Task: estimate the r2SCAN result for Cu3HoBa2O6 (P4/mmm).
Answer: energy of formation -2.15 eV/atom

Task: estimate the r²SCAN+U result for tetragonal VPbO3.
Answer: energy of formation -2.06 eV/atom

Task: estimate the r2SCAN result for Ca3Zr2O7 (Cmcm).
Answer: energy of formation -3.48 eV/atom

Task: estimate the r2SCAN result for Ag4CdSi2S7 (Cc).
Answer: energy of formation -0.53 eV/atom

Task: estimate the r²SCAN+rVV10 result for AgCsBr2 (Cmcm).
Answer: energy of formation -1.25 eV/atom

Task: estimate the r2SCAN result for Zr2La2O7 (C2/m).
Answer: energy of formation -3.65 eV/atom
Experimentally, Zr2La2O7 (Fd-3m) has a formation enthalpy of -4102 kJ/mol (powder, 298 K, high-temperature oxide melt drop solution calorimetry).

Task: estimate the r2SCAN result for Na3ErV2O8 (P21/c).
Answer: energy of formation -2.77 eV/atom

Q: What does r2SCAN give for CuSr2O2Br (R-3m)?
A: The energy of formation is -2.28 eV/atom.

Task: estimate the r2SCAN result for TaSbO4 (Pnna).
Answer: energy of formation -2.42 eV/atom

Q: What does r2SCAN give for CaBiO4CF (Pcca)?
A: The energy of formation is -2.29 eV/atom.

Task: estimate the r²SCAN+U result for FeBa3SbO7 (I4mm).
Answer: energy of formation -2.50 eV/atom

Q: What does r²SCAN+rVV10 give for Zn5Te4S (Imm2)?
A: The energy of formation is -0.59 eV/atom.

Q: What does r²SCAN+rVV10 give for BiFeO (P2/c)?
A: The energy of formation is -0.74 eV/atom.

Q: What does r²SCAN+rVV10 give for BiPr2N (P4/nmm)?
A: The energy of formation is -1.39 eV/atom.

Task: estimate the r2SCAN result for AlMgLiH6 (P321).
Answer: energy of formation -0.25 eV/atom
In the lab, it shows a formation enthalpy of -186.4 kJ/mol.

Task: estimate the r2SCAN result for Mg4P6N12Se (I-43m).
Answer: energy of formation -1.01 eV/atom

Task: estimate the r2SCAN result for Pd2BaS4 (P21/m).
Answer: energy of formation -1.01 eV/atom

Q: What does r2SCAN give for Cu2BaAs2 (I4/mmm)?
A: The energy of formation is -0.61 eV/atom.

Q: What does r²SCAN+rVV10 give for Ag2GeTe2Se (Cmc21)?
A: The energy of formation is -0.08 eV/atom.

Q: What does r2SCAN give for RuAlSr4O8 (Cmmm)?
A: The energy of formation is -2.76 eV/atom.

Task: estimate the r2SCAN result for Ag3Ca2AsO6 (C2/m).
Answer: energy of formation -1.62 eV/atom

Task: estimate the r²SCAN+U result for Au3FeO6 (C2/m).
Answer: energy of formation -0.61 eV/atom

Q: What does r2SCAN give for MoHoO4F (P21/c)?
A: The energy of formation is -3.10 eV/atom.

Task: estimate the r2SCAN result for ThCr2Si2-type Pd2LaAs2.
Answer: energy of formation -0.99 eV/atom

Q: What does r2SCAN give for Al2Se3O9 (P63/m)?
A: The energy of formation is -1.69 eV/atom.

Task: estimate the r²SCAN+U result for double perovskite FeMn2SbO6.
Answer: energy of formation -1.83 eV/atom

Q: What does r2SCAN give for Cr4InMgSe8 (F-43m)?
A: The energy of formation is -0.90 eV/atom.

Q: What does r²SCAN+rVV10 give for GaS (R3m)?
A: The energy of formation is -0.77 eV/atom.
In the lab, GaS (P63/mmc) shows a formation enthalpy of -194.1 kJ/mol, or -1.006 eV/atom (298 K).

Task: estimate the r²SCAN+U result for FeSrF6 (R-3m).
Answer: energy of formation -2.94 eV/atom

Q: What does r²SCAN+rVV10 give for ZnBaOTe (P63mc)?
A: The energy of formation is -1.85 eV/atom.

Task: estimate the r²SCAN+rVV10 result for ZnGdCsSe3 (Cmcm).
Answer: energy of formation -1.64 eV/atom

Q: What does r2SCAN give for Ti2CN (R-3m)?
A: The energy of formation is -1.50 eV/atom.